SnZn2Mg2GeO8 in C2/m by r2SCAN+rVV10 => energy of formation -2.19 eV/atom
Li3CoO4 in Cmmm by OFR2 (remark: not the ground state) => largest spin moment on one atom 1.101 μB
CuAuV2 in P4mm by DFT-r2SCAN (remark: doubtful) => phonon-limited resistivity at 300 K 80.9 μΩ cm
GaNaGeSe4 in I-4 by PET-OMAD-S (machine-learned potential) => volume 27.5 Å³/atom
AgPt2S3 in P-3m1 by MACE-MPA-0 (machine-learned potential) => energy of formation -0.32 eV/atom
ScRbGeBr3Cl3 in P1 by LAK (remark: doubtful: it includes the strain energy of another functional's geometry) => energy of formation -1.81 eV/atom
Ba2CdO3 in Immm by DD-r2SCANH => calculated smallest direct gap 3.861 eV
Bi2TiHf3P2 in P3m1 by DFT-r2SCAN => lowest optical phonon at the zone centre (negative if imaginary) 68.42 cm⁻¹
Hg2CdBeTe4 in I-4 by PET-OMat-S (machine-learned potential) => energy of formation -0.27 eV/atom
AuGaTe2 in I-42d by r2SCAN+SOC => energy of formation -0.25 eV/atom
InY2S in R-3m by DFT-PBEsol => density of states within about 0.2 eV of the Fermi level 0.481 states/eV per atom, shear modulus (Hill average) 37.44 GPa, Young's modulus (Hill average) 96.03 GPa, elastic constant C11 123.6 GPa, elastic constant C12 31.27 GPa, elastic constant C13 60.90 GPa
CdThF6 in Fm-3m by HISS => bulk modulus 66 GPa
RbKCs2Se2 in P-4m2 by MACE-MPA-0 (machine-learned potential) => shear modulus (Hill average) 10.35 GPa, Young's modulus (Hill average) 26.52 GPa, elastic constant C11 33.64 GPa, elastic constant C12 14.63 GPa, elastic constant C13 12.28 GPa, elastic constant C33 36.17 GPa
Y5SbP4 in Immm by r2SCAN+SOC => density of states within about 0.2 eV of the Fermi level 0.098 states/eV per atom
Al3GaB2Sb6 in P3m1 by DFT-PBEsol => lowest optical phonon at the zone centre (negative if imaginary) 31.35 cm⁻¹
MgCd2HgS4 in Pm by rSCAN => hole mass (harmonic mean over directions) 0.445 m_e
Cd2Cl3Br in Pmm2 by GLLB-SC => mean electron mass 0.40 m_e
AuK3CsCl3 in Pm-3m, (111) biaxial strain, ε∥ = +3%, ε⊥ = 0 by DFT-PBEsol (remark: without LO-TO splitting) => top optical phonon 137 cm-1
SrRbCO3F in P-6m2 by vdW-DF3-opt2 => volume 16.5 Å³/atom; vs lab value: volume 16.65 Å³/atom (293 K, diffraction)
PtCaSi2 in P63/mmc by r2SCAN+rVV10 => volume 18.4 Å³/atom
Cu2InGaTe4 in I-42m by DFT-r2SCAN => lattice constant a 6.141 Å, lattice constant c 12.21 Å, density 5.928 g/cm³, mean distance to the nearest neighbour 2.618 Å, shortest distance from Te to its first shell of neighbours 2.577 Å, longest distance from Te to its first shell of neighbours 2.824 Å
NiSrTeO6 in P312, +2.4% isotropic strain within the (0001) plane by r2SCAN+rVV10 => energy relative to the unstrained cell 12.87 meV/atom, mean in-plane stress, positive in tension 6.461 GPa
AlAuTi in F-43m by OFR2 => mean electron mass 0.72 m_e
AlMoTi4 in P4/mmm by r2SCAN+rVV10 => energy of formation -0.16 eV/atom
YPd2Al3 in P6/mmm, +1.5% biaxial strain in the (10-10) plane by PET-OMat-S (machine-learned potential) => energy relative to the unstrained cell 5.091 meV/atom, mean in-plane stress, positive in tension 2.996 GPa
Sr2Mg2Au2Si3Ge in C2 by DFT-r2SCAN => density of states within about 0.2 eV of the Fermi level 0.236 states/eV per atom
MoTiW2Se8 in Pmm2, +2.25% shear deformation between [010] and [100] by DFT-HSE06 => density of states within about 0.4 eV of the Fermi level 0.204 states/eV per atom
AsF4 in P1, under an applied pressure of 6 GPa by r2SCAN+D3(BJ) => volume 11.3 Å³/atom
Ag3LiY2Ba2 in I4mm, -1.5% [001] uniaxial strain by DFT-PBEsol => density of states within about 0.2 eV of the Fermi level 0.877 states/eV per atom, energy relative to the unstrained cell 0.797 meV/atom, uniaxial stress, positive in tension -0.627 GPa
PdRb2As2 in Cmcm by optB88-vdW (remark: doubtful: it includes the strain energy of another functional's geometry) => energy of formation -0.55 eV/atom
wurtzite gallium monophosphide, -1.5% isotropic strain within the (11-20) plane by DFT-r2SCAN => calculated band gap 1.44 eV; vs lab value: GaP (P63mc): band gap 2.19 eV (nanostructure, film, 10 K, photoluminescence excitation)
HgMgS2 in R3m by GW (G₀W₀@r2SCAN) => calculated band gap 1.80 eV